DFT results

[HSE06] ordered K0.75Rb0.25Br in Cmmm, No. 65, at the lattice parameters of K3RbCl4: computed bandgap = 5.8 eV
[HSE03] Ni5SiAs in P4/mmm, -1% uniaxial strain along [001]: computed bandgap = 0.0 eV
[r2SCAN] V2Mo3 in Fmmm, No. 69: computed bandgap = 0.0 eV
[PBEsol] VTa2NbC4 in Cmmm, No. 65: computed bandgap = 0.0 eV
[TM] tetradymite (Bi2Te2S) in R-3m, No. 166, under uniaxial strain of -2% in the [11-20] direction: computed bandgap = 0.5 eV [lab value: unstrained Bi2Te2S (R-3m): band gap = 0.22 eV (polycrystal, from the Seebeck coefficient against temperature)]
[r2SCAN+SOC] Pt3Au2Cu in P-3m1, No. 164, under uniaxial strain of -1% in the [1-100] direction: computed bandgap = 0.0 eV
[HSE06] ordered K0.5Rb0.5LiS in P4mm, No. 99: computed bandgap = 3.9 eV
[TM] ordered Cs2NaP0.5As0.5 in P-6m2, No. 187: computed bandgap = 0.3 eV
[HSE06] Ta2NbB4 in Immm, No. 71, at the lattice parameters of Ta2VB4: computed bandgap = 0.0 eV
[HSE06] ordered PbSe0.5S0.25Te0.25 in Cm, No. 8, under uniaxial strain of +1% in the [001] direction: computed bandgap = 0.9 eV
[BEEF-vdW] La2Ru2Zn in Immm: computed bandgap = 0.0 eV
[HSE06] tetragonal scheelite BiVO4, +3% biaxial strain in (110), no Poisson relaxation: computed bandgap = 3.5 eV